Crystal, Symmetry, Case, Method, Mean atomic volume [Å³ per atom], experiment
Sr2ZnO2Br2, C2/m, +0.5% biaxial strain in the (100) plane, LDA, 20, -
NbAu2, I4/mmm, -, r2SCAN, 17, NbAu2 (P6/mmm): volume = 16.69 Å³/atom (diffraction)